{"compound": "WBO4", "space_group": "#141", "method": "r²SCAN+U", "calculated minimum direct band gap [eV]": 2.33}
{"compound": "Zn2SnSiN4", "space_group": "#7", "method": "DFT-r2SCAN", "D_calc [g/cm^3]": 5.88, "decomposition energy ΔEd (compound minus competing phases) [meV atom⁻¹]": 12, "E_coh [eV/atom]": 4.27}
{"compound": "CaOs2O6", "space_group": "P-31m", "method": "DFT-HSE06", "calculated E_gap [eV]": 2.31}
{"compound": "CdZnIn4Sn2As8(210) slab", "space_group": "#5", "method": "r²SCAN+rVV10", "surface energy σ [J m⁻²]": 0.73}
{"compound": "PrMo2Si2C(001) slab", "space_group": "#123", "system": "another cut", "method": "DFT-r2SCAN", "E_vac − EF [eV]": 2.75}
{"compound": "Sn3As3P(100) slab", "space_group": "#199", "method": "DFT-r2SCAN", "surface energy σ [J m⁻²]": 0.44}
{"compound": "NaDy3Mn4B16", "space_group": "Pm", "method": "DFT-r2SCAN", "formation energy per atom [eV/atom]": -0.53}
{"compound": "Sc7B8O3", "space_group": "#166", "system": "spin-orbit: if heavy", "method": "DFT-r2SCAN", "electrical resistivity of a square nanowire 8 nm wide at 300 K (r2SCAN, with any SOC correction) [uOhm cm]": 46.2}
{"compound": "OsB2 (osmium diboride)", "space_group": "#62", "method": "DFT-HSE06", "cell volume per atom [Å^3/atom]": 9.1, "observed": "OsB2 (Pmmn): volume = 9.18 Å³/atom (diffraction)"}
{"compound": "SnSiO4", "space_group": "#141", "method": "DFT-HSE06", "calculated minimum direct band gap [eV]": 4.25}
{"compound": "TiNF (titanium nitride fluoride)", "space_group": "#59", "method": "rev-vdW-DF2", "calculated E_gap [eV]": 0.67}
{"compound": "Li4ScTi3O8", "space_group": "P-4m2", "method": "DFT-r2SCAN", "remark": "the magnetic order is undecided", "largest local moment [Bohr magnetons]": 0.07, "saturation magnetisation μ_0M_s [T]": 0.01, "unsigned degree of spin polarisation at EF [%]": 14, "lowest energy among non-FM spin configurations, referenced to FM [meV per magnetic atom]": 0.0}
{"compound": "PtGa", "space_group": "P213", "system": "(210) surface", "method": "DFT-r2SCAN", "E_vac − EF [eV]": 4.85}
{"compound": "intermetallic Pb4Bi3", "space_group": "#220", "method": "r²SCAN+rVV10", "cell volume per atom [Å^3/atom]": 32.2}
{"compound": "CdP2 (cadmium diphosphide)", "space_group": "#98", "method": "r²SCANh", "net magnetic moment μ [μ_B/atom]": 0.00}
{"compound": "sodium gallium antimonide NaGaSb4", "space_group": "#7", "method": "r²SCAN+rVV10", "formation energy per atom [eV/atom]": -0.12}